| crystal | symmetry | system | theory | remark | result | experiment |
|---|---|---|---|---|---|---|
| Hf2RuNb2N5 | R3m | - | PET-OMat-S (machine-learned potential) | - | compression modulus 258 GPa | - |
| Fe2PtNi | Cmmm | -1% biaxial strain in the (010) plane | PBEsol | - | longest Fe bond length in the first coordination shell 2.591 Å; strain component in the direction normal to (010) 0.949 % | - |
| cubic GaP | - | - | PBE | - | compression modulus 77 GPa | bulk modulus 88 GPa (zincblende) |
| zinc blende CdTe | - | +1.5% (001) biaxial strain, out-of-plane dimension fixed | PBEsol+D3 | without LO-TO splitting | top zone-centre optical mode 142 cm-1 | unstrained CdTe (F-43m): highest zone-centre phonon 141 cm⁻¹ (Raman scattering) |
| Cs<sub>2</sub>Pb<sub>2</sub>Br<sub>3</sub>I<sub>3</sub> | Pmm2 | - | PBE | - | density 4.496 g/cm3; average nearest-neighbor distance 3.246 Å; lattice constant a 6.211 Å; b-axis length 8.737 Å; cell length c 8.852 Å; average distance from the Br site to its 2 nearest neighbors 3.046 Å | - |
| barium titanium tin oxide Ba<sub>2</sub>TiSnO<sub>6</sub> | Fm-3m | (110) biaxial strain, ε = +1.5% | PBE | without LO-TO splitting | top zone-centre optical mode 692 cm-1 | - |
| cobalt silver palladium silicide Co<sub>2</sub>AgPd<sub>2</sub>Si<sub>5</sub> | P4mm | - | MACE-MPA-0 (machine-learned potential) | doubtful: it relaxed to a cell whose proportions differ from the given one's by over 8% | E<sub>form</sub> -0.19 eV per atom | - |
| sodium niobium nitride NaNbN<sub>2</sub> | R-3m | (0001) biaxial strain, ε = +2% | PET-MAD-S 1.6 (machine-learned potential) | - | V/N 12.3 Å^3/atom | - |
| WMoSe<sub>2</sub>Te<sub>2</sub> | P3m1 | - | HSE06 | - | calculated energy band gap 0.84 eV | - |
| ordered Mg<sub>0.5</sub>Zn<sub>0.5</sub>O | P4/mmm | -4.5% uniaxial deformation along [100], cell otherwise fixed | GW (G0W0@PBE) | - | calculated minimum direct energy gap 4.908 eV | Mg0.5Zn0.5O (alloy, P63mc): band gap 4.5 eV (film) |
| strontium aluminum hafnium oxide SrAl<sub>2</sub>HfO<sub>6</sub> | I-42m | - | MS2 | - | calculated energy band gap 3.48 eV | - |
| HgBi<sub>2</sub> intermetallic | Fmmm | - | HSE06 | - | calculated energy band gap 0.00 eV | - |